Computed values

WRuB2 (Pmc21); r2SCAN; formation energy: -0.23 eV per atom
Y3Mg3AlSi2 (P-62m); r2SCAN; formation energy: -0.51 eV per atom
NaC4Bi2 (P21/m); r²SCAN+rVV10; formation energy: -0.02 eV per atom
Co5Ga3 (Pbam); r2SCAN; formation energy: -0.07 eV per atom
NaAgBi2Te4 (Imma); r²SCAN+rVV10; formation energy: -0.40 eV per atom
Sr2Fe3RhSi4 (P-4m2); r2SCAN; formation energy: -0.42 eV per atom
RbZn2SbAs (P4/mmm); r²SCAN+rVV10; formation energy: -0.40 eV per atom
KSb (P21/c); r²SCAN+rVV10; formation energy: -0.57 eV per atom; vs experimental value: formation enthalpy -82.42 kJ/mol (298.15 K, National Bureau of Standards selected value)
AuBe2 (I4/mmm); r2SCAN; formation energy: 0.02 eV per atom
TlIn3Te6 (Pm); r2SCAN; formation energy: -0.29 eV per atom
Ir5Sn7 (I4mm); r2SCAN; formation energy: -0.27 eV per atom
ZrMnFePt5 (P4/mmm); r2SCAN; formation energy: -0.82 eV per atom